Calculated properties

At the DFT (PBE) level, Al2SbBi (R3m) shows a calculated minimum vertical band gap of 0.295 eV.

According to r²SCANh, ScInN2 (C2/m) has a calculated minimum vertical band gap of 2.554 eV.

According to DFT (PBE), tetragonal SiWO5 (I4mm, #107) has a calculated minimum vertical band gap of 1.741 eV.

At the PBEsol+D3(BJ) level, hexagonal indium gallium aluminum oxide (In2GaAlO6) (P-6m2, #187) shows a calculated minimum vertical band gap of 2.142 eV.

At the hybrid DFT (HSE06) level, sellaite (MgF2) (at p = 5 GPa) shows a calculated minimum vertical band gap of 9.826 eV. Measurements on MgF2 (P42/mnm) at ambient pressure find a band gap of 12.2 eV.

According to PBE0, trigonal potassium thallium bromide (KTlBr2) (P-3m1, #164) has a calculated minimum vertical band gap of 4.850 eV.

According to rVV10, cubic PbTiO3 (Pm-3m, #221) (starting symmetry: Pmmm) has a calculated minimum vertical band gap of 1.612 eV.

At the HSE06@PBE level, B1 CsF (under biaxial strain of +4.5% in the (001) plane, other dimensions fixed) shows a calculated minimum vertical band gap of 7.433 eV.

At the HSE06@PBE level, monoclinic lithium tantalum niobium oxide (Li2TaNbO6) (C2, #5) shows a calculated minimum vertical band gap of 5.723 eV.

According to PBEsol0, ZrTiO4 (Pmmn) has a calculated minimum vertical band gap of 4.502 eV. As measured, ZrTiO4 (alloy, Pbcn) has a band gap of 3.65 eV (diffuse reflectance at room temperature).

According to hybrid DFT (HSE06), Mo2S3Te (P3m1) (-1% uniaxial strain along [11-20]) has a calculated minimum vertical band gap of 1.200 eV.

According to PW91, monoclinic La4TeS3O4 (Cm, #8) (ε_biax = +1% in the (100) plane) has a calculated minimum vertical band gap of 1.635 eV.